GFN1-xTB (tight binding) run on In3AlN4 (Pm), -1% uniaxial strain along [100] finished: volume = 16 A^3/atom
DFT-PBE run on monoclinic TaNbO5 (P2/m) finished: min. O–1NN distance = 1.809 angstrom, maximum first-shell bond length around oxygen = 1.937 angstrom
DFT-PBEsol run on Hg2SeTe (R3m), at 3 GPa finished: volume = 30 A^3/atom
DFT-PBEsol run on monoclinic MgZnW2O8 (P2), ε_[001] = -0.5%, uniaxial finished: volume = 11 A^3/atom
DFT-PBEsol run on monoclinic InGaAl2N4 (Pm), -1.2% isotropic strain within the (010) plane finished: lattice parameter a = 5.190 angstrom, b lattice parameter = 3.248 angstrom, lattice constant c = 5.548 angstrom, crystal density = 5.230 g/cc, average distance from each atom to its closest neighbor = 1.915 angstrom, min. N–1NN distance = 1.853 angstrom
DFT (LDA) run on hexagonal ordered W0.5Mo0.5Te2 (P-6m2) finished: volume = 24 A^3/atom
MACE-MPA-0 (machine-learned potential) run on cubic Li3Hg (Fm-3m), -0.8% isotropic strain within the (110) plane finished: volume = 17 A^3/atom [lab value: unstrained Li3Hg (Fm-3m): volume = 17.65 Å³/atom (diffraction)]
DFT (r2SCAN) run on SnGe2Si3N8 (Pm), at 10 GPa (remark: doubtful) finished: m_h* (harmonic average over directions) = 2.420 m_0